germanium selenide (GeSe) (space group Cmc2_1, No. 36)
functional: r2SCAN+D4
computed direct band gap: 1.05 eV
expt.: GeSe (Pnma): smallest direct gap 1.15 eV (single crystal, room-temperature absorption)

C2ON2 (space group Pbcn, No. 60), (211) surface plane
functional: DFT-r2SCAN
surface energy σ: 0.5 J/m²

Ag3Sn (space group P6_3/mmc, No. 194)
functional: DFT-r2SCAN
charge-current spin polarization Pj (majority spin positive): 0.00 %
ωp,min over all directions: 6.11 eV
largest principal value of the plasma frequency tensor: 6.51 eV
resistivity × mean free path (ρλ): 13.5 10⁻¹⁶ Ω m²
resistivity times electron mean free path along the axis where the product is smallest: 12.2 10⁻¹⁶ Ω m²
(ρλ)_max (worst axis): 14.3 10⁻¹⁶ Ω m²

CsMg2BiSe (space group Cmcm)
functional: DFT-HSE06
computed band gap Eg: 2.1 eV

Tl2In2Ga2Te9 (space group P-4), temperature: 600, bands: hse06, carriers: electrons, doping: 19
functional: strained cells' stresses (r2SCAN+rVV10)
AMSET input longitudinal modulus: 46 GPa

ordered Hg0.25Cd0.75Te (space group P-43m, No. 215), (100) surface plane
functional: r2SCAN+rVV10
surface energy σ: 0.3 J/m²

ordered Ge0.5Si0.5As (space group Pm, No. 6)
functional: DFT-r2SCAN
magnetic moment: 0.0 μB/atom

Si2C5 (space group Pna2_1, No. 33)
functional: DFT-r2SCAN
shear modulus: 41 GPa
Young's modulus (Y): 97 GPa

Ta2CuZn3 (space group P63/mmc)
functional: DFT-r2SCAN
mass density: 12.05 g/cm³
energy relative to the most stable decomposition products: 41 meV per atom
atomization energy per atom: 4.11 eV/atom
N(EF): 0.82 per eV per atom

W2ReO8F (space group C2/m)
functional: DFT-PBEsol
magnetic moment: 0.0 μB/atom

Sr4As2O (space group I4/mmm, No. 139), (103) surface plane
functional: r2SCAN+rVV10
surface energy σ: 0.9 J/m²

ordered Sr2.5Ca0.5As2 (space group Fdd2, No. 43)
functional: r2SCAN+rVV10
enthalpy of formation: -1.3 eV/atom

SnTa2O6 (space group C2/c, No. 15)
functional: r2SCANh
remark: without LO-TO splitting
highest optical phonon frequency at Γ: 932 cm-1

Cs2NaAs3O9 (space group R3), (21-31) surface
functional: DFT-r2SCAN
surface energy σ: 0.2 J/m²

HfTiO4 (space group P21/c)
functional: DFT-r2SCAN
magnetic moment: 0.0 μB/atom

Bi4CuSnIr7Se11 (space group R3)
functional: r2SCAN+rVV10
mass density: 11.18 g/cm³
energy relative to the most stable decomposition products: 29 meV per atom
atomization energy per atom: 4.54 eV/atom

ordered Ta0.5Nb0.5Co3 (space group Fm-3m, No. 225)
functional: DFT-r2SCAN
maximum on-site magnetic moment: 0.85 μ_B
net magnetization: 0.45 T
abs((N_↑ − N_↓)/(N_↑ + N_↓)) at EF: 92 %
magnetic energy difference ΔE = E_other − EFM (lowest-energy other order): 24 meV per magnetic atom

SrMn(CO3)2 (space group P6_3/m, No. 176)
functional: r2SCAN+U
average volume per atom: 12 A^3/atom

Ca3Y2Te3Se2 (space group R3m, No. 160)
functional: DFT-r2SCAN
shear modulus: 31 GPa
Young's modulus (Y): 77 GPa

MoTc (space group P-3m1, No. 164), (11-22) surface plane
functional: r2SCAN+rVV10
surface energy σ: 3.4 J/m²

Cs8In27Sb19 (space group R3, No. 146)
functional: r2SCAN+rVV10
average volume per atom: 35 A^3/atom

CaGe2S2 (space group P-3m1, No. 164)
functional: r2SCAN+rVV10
enthalpy of formation: -1.1 eV/atom

tungsten trioxide (WO3) (space group P2_1/c, No. 14)
functional: DFT-r2SCAN
static relative permittivity: 55
expt.: WO3 (monoclinic, P21/c): static permittivity 1000 (298 K, approximate value)

SrCa3Al3Si5 (space group P3m1, No. 156)
functional: DFT-r2SCAN
energy relative to the most stable decomposition products: 42 meV per atom
N(EF): 0.30 per eV per atom